1. AgCoNbO4 [P4322]: PBE+U volume per atom 13.0 Å3/atom
2. Lu$_{2}$ScAlO$_{6}$ [P4/mmm], same cell size and shape as La$_{2}$ScAlO$_{6}$: DFT (PBE) avg. NN distance r$_{NN}$ 2.081 Å, ⟨d$_{NN}$⟩ (Lu site, 12-fold coordination) 2.794 Å
3. LiFeP [P4/nmm], uniaxial strain ∥ [001]: -1.5%: DFT (PBEsol) electronic density of states near the Fermi level (within about 0.2 eV) 0.515 states/eV per atom, E$_{strain}$ 1.056 meV atom⁻¹, uniaxial stress σ (positive in tension) -1.688 GPa
4. AsSbS$_{3}$, freestanding sheet: WC (remark: doubtful) E$_{vac}$ − E$_{CBM}$ 4.91 eV
5. MnWF$_{6}$ [R$\bar{3}$], (0001) in-plane biaxial strain of -1.6%: DFT (PBE) net magnetization 0.38 μB/atom
6. WSSe [P$\bar{6}$m2], (0001) in-plane biaxial strain of -1.6%: PET-MAD-S 1.6+D3(BJ) (machine-learned potential) (remark: without LO-TO splitting) highest-frequency Γ mode without LO–TO splitting 424 cm^-1; vs measured: WSSe (P3m1): highest zone-centre phonon 422 cm⁻¹ (film, 1 layer, 10 K, Raman)
7. CuCo$_{2}$AlO$_{4}$ [C2/m], (001) in-plane biaxial strain of +1.5%: DFT (PBEsol) electronic density of states near the Fermi level (within about 0.2 eV) 0.346 states/eV per atom, E$_{strain}$ 4.762 meV atom⁻¹, mean in-plane stress σ$_{∥}$ (positive = tensile) 5.291 GPa
8. HgI$_{2}$, freestanding sheet: hybrid DFT (HSE06) computed direct band gap 2.891 eV
9. NaAlNBr [R3m]: DFT (PBEsol) a-axis length 3.859 Å, lattice constant c 21.82 Å, theoretical density 2.548 g/cc, avg. NN distance r$_{NN}$ 2.106 Å, shortest N–neighbor distance in the first coordination shell 1.694 Å, maximum first-shell N–neighbour separation r$_{max}$ 1.694 Å
10. Sc$_{3}$GaN$_{4}$ [R$\bar{3}$m], +2.25% strain along [11$\bar{2}$0], no Poisson relaxation: DFT (PBEsol) E$_{strain}$ 6.570 meV atom⁻¹, uniaxial stress σ (positive in tension) 8.783 GPa
11. CuGaSSe [Cc], (100) in-plane biaxial strain of -2.4%: RPBE volume per atom 21.6 Å3/atom
12. Mg$_{2}$AlTaO$_{6}$ [Fm$\bar{3}$m]: DFT (PBE) (remark: doubtful) hole effective mass (harmonic mean over directions) 1.410 m_e
13. spinel ZnCr$_{2}$S$_{4}$: hybrid DFT (HSE06) computed band gap 1.53 eV
14. Mg$_{2}$SSe [R$\bar{3}$m]: DFT-LDA lowest optical-branch frequency at the BZ center (negative for an imaginary mode) 140.7 cm^-1
15. AlB2P3 [P3m1]: PBE+D3(BJ) electronic density of states near the Fermi level (within about 0.4 eV) 0.299 states/eV per atom
16. HfNb2CN2 [P3m1], +2.25% shear strain between [1-100] and [0001]: DFT (PBE) computed band gap 0.00 eV
17. WMoSe$_{4}$ [P$\bar{6}$m2], +3.6% biaxial strain in (0001), no Poisson relaxation: r²SCAN+rVV10 computed direct band gap 1.052 eV; vs measured: unstrained WMoSe4 (alloy, P63/mmc): smallest direct gap 1.6 eV (80 K, reflectance)
18. TaTi$_{3}$Si$_{4}$ [Pmmm]: WC electronic density of states near the Fermi level (within about 0.2 eV) 0.558 states/eV per atom
19. GeS$_{2}$, freestanding sheet: DFT (PBEsol) E$_{vac}$ − E$_{CBM}$ 4.17 eV
20. YInGa2O6 [Cm], +2.4% uniaxial strain along [100]: DFT (PBE) electron band mass 0.27 m_e
21. Lu$_{6}$AuCd [Pm$\bar{3}$], pressure: 6 GPa: DFT (PBE) electronic density of states near the Fermi level (within about 0.2 eV) 1.119 states/eV per atom
22. Be$_{4}$Se$_{3}$S [P$\bar{4}$3m], (111) in-plane biaxial strain of -2%: DFT-LDA (remark: doubtful) lowest optical-branch frequency at the BZ center (negative for an imaginary mode) 138.2 cm^-1
23. Mg$_{2}$Cu [P6$_{2}$22], uniaxial strain ∥ [1$\bar{1}$00]: +2%: EAM (force field) (remark: doubtful: it relaxed to a cell whose proportions differ from the given one's by over 8%) volume per atom 19.7 Å3/atom; vs measured: unstrained Mg2Cu (Fddd): volume 18.22 Å³/atom (diffraction)
24. CoAgCu3 [I4mm], -0.8% biaxial strain in the (001) plane: DFT (PBEsol) net magnetization 0.32 μB/atom